First-principles data

formula; space group; system; theory; computed band-gap energy [eV]; experiment
ZrTiN; No. 31; -; LDA; 0.0; -
MnP-type palladium monosilicide; No. 62; (001) surface plane, 12.2-Å-thick slab; PBE; 0.0; bulk PdSi (B31, Pnma): band gap = 0 eV (a metal, no gap)
PbSn2SSe2; P-3m1; (10-10) surface, 7.3 Å film; HSE06; 0.9; -
rocksalt zinc(II) oxide; -; (001) surface plane, 14.9-Å-thick slab; HSE06@PBE; 2.6; bulk ZnO (adamantine, P63mc): band gap = 3.3 eV (300 K)
rutile-type zirconium dioxide; -; (001) surface plane, 8.2-Å-thick slab; HSE06@PBE; 5.0; bulk ZrO2 (phase not stated): band gap = 5.8 eV (indirect)
tribarium silicate; No. 140; -; LDA; 3.4; -
Ni2AsSb; No. 187; (11-20) surface plane, 7.5-Å-thick slab; r2SCAN; 0.0; -
B-tantala; -; -; HSE06@PBE; 5.0; Ta2O5 (phase not stated): band gap = 4.0 eV (approximate)
AlGaMgS4; No. 160; sheet, thickness 1 layer; vdW-DF-C09; 0.0; -
GaAlO3; No. 148; (0001) surface plane, 8.9-Å-thick slab; HSE06@PBE; 5.2; GaAlO3 (alloy, R-3c): band gap = 6.45 eV (film, XPS energy-loss onset)
BaSrHfZrO6; No. 82; (100) surface plane, 5.9-Å-thick slab; PBE; 3.5; -
α-titanium(III) chloride; -; sheet, thickness 1 layer; optB86b-vdW; 0.0; -
Cd2AsI; No. 156; sheet, thickness of 2 layers; PBE+D3(BJ); 0.0; -
WP; -; (100) film, about 11 Å thick, with Sb for the outermost P; LDA; 0.0; -
L12 TiCo3; Pm-3m; (111) surface, 6.1 Å film; PBE; 0.0; -
LuAlGa2O6; No. 8; -; PBEsol; 2.4; -